DFT results

formula & space group & system & functional & result & measured \\
\hline
LuPd$_{2}$Ag & P4/mmm & on the lattice of ScPd2Ag & TM & density of states N(E) averaged over approximately E$_{F}$ ± 0.2 eV 0.399 states/eV per atom; avg. Fermi velocity v$_{F}$ 2.623 10⁵ m/s & - \\
TiV$_{4}$W & F-43m & +2% biaxial strain in the (001) plane & r²SCAN & density of states N(E) averaged over approximately E$_{F}$ ± 0.2 eV 1.427 states/eV per atom; strain energy 5.781 meV/atom; mean in-plane stress (negative in compression) 3.637 GPa & - \\
RbAlPH & P6$_{3}$mc & - & r²SCAN & calculated minimum direct energy gap 2.933 eV & - \\
In5P4Sb & Cm & +2% uniaxial strain along [100] & PET-OMAD-S+D3(BJ) (machine-learned potential) & strain energy 2.759 meV/atom; uniaxial tensile stress (negative in compression) 1.721 GPa & - \\
Bi$_{4}$Se$_{3}$O$_{4}$ & Amm2 & -1.2% biaxial strain in the (010) plane & r²SCAN & strain energy 2.136 meV/atom; mean in-plane stress (negative in compression) -1.457 GPa & - \\
Mg2SiGeAs4 & I-4 & - & r²SCAN & ΔE$_{f}$ -0.40 eV/atom & - \\
MgLa2TiO6 & R-3 & - & r2SCAN+D3(BJ) & V/N 12.0 A^3/atom & MgLa2TiO6 (P21/c): volume = 12.10 Å³/atom (diffraction) \\
KRhO$_{2}$ & R3m & - & PBEsol & reciprocal of the direction-averaged inverse hole effective mass 4.861 m₀; Voigt–Reuss–Hill shear modulus 58.33 GPa; modulus of elasticity (Hill average) 151.2 GPa; elastic constant C$_{11}$ 248.8 GPa; elastic constant C$_{12}$ 86.55 GPa & - \\